Computed values

## NbPt$_{2}$ [Fd-3m]
SCAN results
mean atomic volume: 16 Å^3/atom
experiment: NbPt2 (Immm): volume = 15.60 Å³/atom (diffraction)

## La2Zn2GeSn [P-6m2]
PET-OMat-S (machine-learned potential) results
formation energy: -0.6 eV/atom

## YAg$_{5}$Sb [P4/mmm]
SevenNet-0 (machine-learned potential) results
remark: doubtful: it relaxed to a cell whose proportions differ from the given one's by over 8%
C44: 15.49 GPa
ν$_{H}$: 0.416

## CaPtSn [P4/nmm]
r2SCAN meta-GGA results
remark: without LO-TO splitting
top zone-centre optical mode: 199 cm^-1

## Ta$_{4}$Ti$_{2}$C$_{3}$ [P31m]
SevenNet-l3i5 (machine-learned potential) results
formation energy: -0.7 eV/atom

## Ti$_{3}$Ir$_{2}$CoAl$_{3}$ [P-62m]
HISS results
theoretical band gap: 0.0 eV

## sodium tellurate [I4/mmm]
GGA-PBEsol results
remark: without LO-TO splitting
top zone-centre optical mode: 742 cm^-1

## Cs$_{6}$OTe$_{2}$ [P-3m1]
PBEsol+D4 results
static dielectric constant ε$_{0}$: 11

## Pb$_{2}$CdSnTe$_{4}$ [P4mm], biaxially strained by -0.8% in the (110) plane
optB88-vdW results
mean atomic volume: 34 Å^3/atom

## 1T-SnSe2 [P-3m1], at 2 GPa
r2SCAN+D3(BJ) results
remark: doubtful
c-axis lattice thermal conductivity at room temperature: 2.497 W m-1 K-1
experiment: SnSe2 (P-3m1) at ambient pressure: thermal conductivity = 0.9 W/(m K) (single crystal, along c, 300 K, laser flash)

## Zr$_{3}$Co [Cmcm]
r2SCAN meta-GGA results
distance from Co to its farthest first-shell neighbor: 2.616 Å

## Al2HfO5 [C2/c]
GGA-PBEsol results
mean atomic volume: 10 Å^3/atom